Calculated properties

Within LDA, TiAl2 [Cmcm] (remark: doubtful: it includes the strain energy of another functional's geometry) is found to have a formation energy of -0.35 eV/atom.
TiNbAu [P4/nmm] (at 16 GPa) was studied in HSE (remark: without LO-TO splitting), where its highest zone-center phonon frequency equals 299 cm-1.
Within BEEF-vdW, Sc2O [P6_3mc] is found to have a volume of 15.8 Å³/atom.
CdPb2SnTe4 [P2/m] was studied in GGA-PBEsol, where its lowest optical phonon at the zone centre (negative if imaginary) equals 24.47 cm⁻¹.
Within GGA-PBEsol, AgRhPt2Al4 [P4mm] is found to have a formation energy of -0.76 eV/atom.
Within OFR2, NbRuAs [F-43m] is found to have a hole mass (harmonic mean over directions) of 0.617 m_e.
Within HSE06+D3(BJ), TiS3 [Cmcm] (-0.75% equibiaxial strain in (010)) is found to have a volume of 17.3 Å³/atom. When unstrained TiS3 (P21/m) is measured, the volume is 18.12 Å³/atom (293 K, diffraction).
GdSnO [C2/m] was studied in SevenNet-l3i5 (machine-learned potential), where its shear modulus (Hill average) equals 21.38 GPa, its Young's modulus (Hill average) equals 58.40 GPa, its highest zone-centre vibration of the computed cell equals 412.1 cm⁻¹, its Poisson's ratio (Hill average) equals 0.366, its longitudinal speed of sound in a polycrystal equals 3.690 km/s and its transverse speed of sound in a polycrystal equals 1.697 km/s.
Within GGA-PBEsol, In5NAs3Sb [R3m] is found to have an elastic constant C33 of 110.5 GPa, an elastic constant C44 of 20.69 GPa, a Poisson's ratio (Hill average) of 0.336, a Vickers hardness (empirical estimate) of 3.169 GPa, a longitudinal speed of sound in a polycrystal of 3.815 km/s and a transverse speed of sound in a polycrystal of 1.897 km/s.
Within r²SCAN, CdZn2SeTe2 [P3m1] is found to have a lattice constant a of 4.312 Å, a lattice constant c of 10.68 Å, a density of 5.575 g/cm³ and a mean distance to the nearest neighbour of 2.589 Å.
CaYB4 [P6/mmm] was studied in BEEF-vdW, where its density of states within about 0.2 eV of the Fermi level equals 0.256 states/eV per atom.
RbCdIrIBr3Cl2 [P1] was studied in HSE, where its formation energy equals -1.06 eV/atom.
Within OFR2, ScInPbI6 [P312] is found to have a calculated band gap of 1.94 eV.
Within GGA-PBEsol, HfTi2GeO8 [C2/m] is found to have a bulk modulus of 226 GPa.
Within GGA-PBEsol, YTiP2 [R-3m] is found to have a phonon-limited resistivity at 300 K of 27.6 μΩ cm.
Zn3Mg2STe4 [R3m] was studied in SevenNet-l3i5 (machine-learned potential), where its formation energy equals -0.65 eV/atom.